Simulation summary

| formula | symmetry | system | theory | remark | result | lab value |
|---|---|---|---|---|---|---|
| gaseous SiMe(NC4H8) | - | name: methyl(pyrrolidino)silicon | ωB97X-D3(BJ) | - | Si(center)–C(ligand) distance 1.904 Å; d(Si–N) 1.709 Å; θ(C–Si–N) 100 ° | - |
| a-InGaZnO4 at a low density of 5.24 g/cm³ | - | Zn atom (bonded to 4 O; 3.31 Å from the defect) at interstitial H (charge -1; as H on metal; nearest metals Zn at 1.6 Å, Zn at 1.7 Å, Ga at 3.0 Å, In at 3.1 Å and Zn at 3.1 Å) | r2SCAN meta-GGA | not checked against measurements; a learned potential made the glass; usually not the lowest form at this charge; includes a lasting rearrangement of the glass; without the cell's charged background, about 0.2 eV higher per unit of positive charge; with the core hole its sign may differ | initial-state contribution to the Zn 1s binding energy shift from the average over Zn atoms in the defect-free film -0.11 eV; Zn 1s binding energy shift without final-state effects, relative to the same atom in the absence of the defect 0.34 eV | - |
| the reactant complex of the gas-phase reaction Si(CH3)2(N(CH3)2)2 + Si(OH)2(OSiH3)2 → Si(CH3)2(N(CH3)2)(OSi(OH)(OSiH3)2) + HN(CH3)2 | - | singlet; second reactant: a molecular model of a geminal silanol; surface modeled: silica | ωB97X-D3(BJ) | - | S_rel (298 K, 1 bar, separated reactants as zero) -228.6 J/(mol K); sum of Hirshfeld atomic charges Σq over the fragment from reactant 1 0.25 e | - |
| Ni13Lu4C4 | Cmmm, No. 65 | structure optimized with r2SCAN, axes chosen so that b > a > c | HSE06 + Boltzmann transport with a constant relaxation time | the same calculation in r2SCAN missed its lab check on Hall coefficients for a constant mean free path; a component's sign depends on the scattering that is assumed | ordinary Hall coefficient for B ∥ a and ωcτ ≪ 1 at 295 K (RH < 0 for electrons) 7.13 ×10⁻¹⁰ m³/C; ordinary Hall effect (OHE) coefficient in a weak b-axis magnetic field at 295 K (negative for electrons) 11.3 ×10⁻¹⁰ m³/C; ordinary weak-field Hall coefficient at 295 K with the field along the c axis (negative for electron-like carriers) 1.41 ×10⁻¹⁰ m³/C; ordinary RH at 295 K (low-field limit, directional average, negative if electron-like) 6.61 ×10⁻¹⁰ m³/C | - |
| MoO2Cl2 + BH3 → MoH(O)2Cl + BH2Cl (gas-phase ligand exchange) | - | - | collision-limit rate theory on ωB97M-V//ωB97X-D3(BJ) | not checked against measurements; no saddle was found, and the real rate may be far lower; a second search found a slower path, over a saddle | log10 of an upper bound on the high-pressure-limit rate coefficient in cm³ molecule⁻¹ s⁻¹ at 100 °C -11.3; log10 of an upper bound on the high-pressure-limit rate coefficient in cm³ molecule⁻¹ s⁻¹ at 200 °C -10.6; log10 of an upper bound on the high-pressure-limit rate coefficient in cm³ molecule⁻¹ s⁻¹ at 300 °C -10.2; log10 of an upper bound on the high-pressure-limit rate coefficient in cm³ molecule⁻¹ s⁻¹ at 400 °C -9.9 | - |
| C in an interstitial site at the commensurate RuAl(110)/TaN(0001) interface, TaN in the WC-type structure with Ta termination | - | 1.51 nm² of interface per solute atom, surface cell ratio 6:10, relative rotation 24.7°, residual TaN strain 1.6% / -0.5% | RPBE | the same calculation in r2SCAN missed its lab check; an idealized interface, with no sites tried inside the TaN; a lower, rearranged form isn't counted; the conductor would break within itself first | Rice-Wang strengthening energy per solute atom (positive = strengthening, negative = embrittling), solute remaining on the TaN surface -0.41 eV | - |
| amorphous phase of In-Ga-Zn-O with 10:1:1 cation stoichiometry | - | O atom (bonded to 4 In; 2.90 Å from the defect) at interstitial H (charge -1; as a hydroxyl; nearest metals In at 2.5 Å, In at 2.8 Å, In at 2.8 Å, Ga at 2.8 Å and Zn at 2.9 Å) | LAK on r2SCAN geometries | such values missed their lab check; a learned potential made the glass; it may ionize in a larger cell; metals trap two of the electrons, and in HSE06 such forms are almost never as stable as charge +1; includes a lasting rearrangement of the glass | ¹⁷O quadrupolar coupling constant C_Q -2.48 MHz | - |
| Pd3LaS4 | Pm-3n, No. 223 | - | r2SCAN meta-GGA | - | a-axis length 6.767 Å | a = 6.739 Å (cubic NaPt3O4 type, 300 K, powder XRD) |
| alpha-quartz silicon(IV) oxide | - | O–P complex (O_i–P_Si), charge +1, C1 symmetry, atom: the defect's P, with 4 O as neighbours | r2SCAN meta-GGA | - | on-site force constant along the stiffest axis (all other atoms fixed) 73.1 eV/Å²; middle eigenvalue of the on-site force-constant matrix with all other atoms held fixed 70.7 eV/Å²; on-site IFC (softest axis, other atoms fixed) 54.4 eV/Å² | - |
| 3C-carborundum | F-43m, No. 216 | substitutional Mg on the Si site (MgSi), under the most favourable growth conditions for the dopant, Δμ_Mg = -0.01 eV and Δμ_Si = -0.59 eV relative to the elemental phases | r2SCAN with HSE06 band edges + a polaron self-interaction correction | not checked against measurements | defect formation energy of the -1 charge state for EF at the valence band edge 5.15 eV; formation energy for EF in the middle of the band gap 4.04 eV | - |
| CoSi2(111) (bare, Si-Co-Si termination) | - | F atom (bonded to Ti; F-Ti 1.76 Å) of intact adsorbed TiF4, adsorption density 0.91 nm⁻² | r2SCAN ΔSCF on r2SCAN+rVV10 geometries | not checked against measurements | F 1s binding energy shift relative to F bonded to Ti in gas-phase TiF4 (work function of the adsorbate-free surface added) -3.04 eV; F 1s initial-state shift vs. Ti-bound F in TiF4(g), adsorbate-free surface work function added -0.28 eV; final-state contribution to the F 1s core-level shift relative to F bonded to Ti in gas-phase TiF4, with the work function of the adsorbate-free surface added -2.76 eV | - |
| the gas-phase dissociation MeSH → CH3 + SH | - | parent molecule: methanethiol | CCSD(T)//ωB97X-D3(BJ) | not checked against measurements | bond cleavage energy at 0 K 3.10 eV | - |
| aqueous reaction Si(OH)3-NHSi(OH)3 + HF2⁻ (Si–N scission, SiN_x cluster model) | - | with 3 extra explicit water molecules and 1 M etchant, via an associative route | B3LYP-D4/C-PCM | this method missed its lab check; ωB97M-V's Si-N barriers are far below those from measured etch rates | G(top) − G(bottom) at 25 °C for the two points that set the ωB97M-V barrier 48.1 kJ mol⁻¹ | - |
| the aqueous cleavage of the Ge-Ge bond of GeH2(GeH3)-GeH3 (a cluster model of germanium) by water (helped by ethylenediamine) | - | 3 further explicit waters, etchant at 1 mol/L, direct path with no adduct | B3LYP-D4/C-PCM | this method missed its lab check; ωB97M-V's barriers for Ge and SiGe are far above those from measured etch rates | G(top) − G(bottom) at 25 °C for the two points that set the ωB97M-V barrier 122.4 kJ mol⁻¹ | - |
| gas-phase dissociative ionization e⁻ + GaEt2Cl → GaEtCl⁺ + C2H5 + 2 e⁻ | - | - | PBE0-D3(BJ)//ωB97X-D3(BJ) | not checked against measurements | thermochemical threshold at 0 K 9.68 eV | - |
| gaseous [V(nPr)4]2 | - | - | ωB97M(2)//PBE0-D3(BJ) | a ground state's spin is unsure | triplet energy relative to the singlet state 0.0 kJ mol⁻¹ | - |